Computed values

intermetallic Zr<sub>2</sub>VRh (P4/mmm), on the lattice of Ta2VRh; HSE06 (remark: without LO-TO splitting); highest optical phonon frequency at Γ: 286 cm⁻¹
ordered Cd<sub>0.875</sub>Hg<sub>0.125</sub>Se (P3m1); r2SCAN (remark: without LO-TO splitting); highest optical phonon frequency at Γ: 200 cm⁻¹
Cd3Sn2ZnO6 (C2); MACE-MPA-0 (machine-learned potential) (remark: without LO-TO splitting); highest optical phonon frequency at Γ: 493 cm⁻¹
A15 Cr<sub>3</sub>Si, -2.4% biaxial strain in the (110) plane; PET-OMat-S (machine-learned potential) (remark: without LO-TO splitting); highest optical phonon frequency at Γ: 468 cm⁻¹
intermetallic Ru<sub>3</sub>Zn (P-6m2); MACE-MPA-0 (machine-learned potential) (remark: without LO-TO splitting); highest optical phonon frequency at Γ: 196 cm⁻¹
rocksalt HfN; r2SCAN (remark: without LO-TO splitting); highest optical phonon frequency at Γ: 493 cm⁻¹
MoPt8 (I4/mmm); PBEsol (remark: without LO-TO splitting); highest optical phonon frequency at Γ: 189 cm⁻¹
MoO<sub>2</sub> (molybdenum oxide) (R3m); rVV10 (remark: without LO-TO splitting); highest optical phonon frequency at Γ: 690 cm⁻¹; vs observed: MoO2 (monoclinic, P21/c): highest zone-centre phonon 740 cm⁻¹ (film, Raman spectroscopy)
In<sub>2</sub>Al<sub>4</sub>P<sub>3</sub>Sb<sub>3</sub> (P3m1), -3% biaxial strain in the (11-20) plane; PBEsol (remark: without LO-TO splitting); highest optical phonon frequency at Γ: 447 cm⁻¹
cubic Laves phase LaNi<sub>2</sub>; PBEsol (remark: without LO-TO splitting); highest optical phonon frequency at Γ: 233 cm⁻¹
Mg2C3 (Pnnm); PBEsol (remark: without LO-TO splitting); highest optical phonon frequency at Γ: 1744 cm⁻¹
RbLiGeF<sub>6</sub> (P312); r2SCAN (remark: without LO-TO splitting); highest optical phonon frequency at Γ: 612 cm⁻¹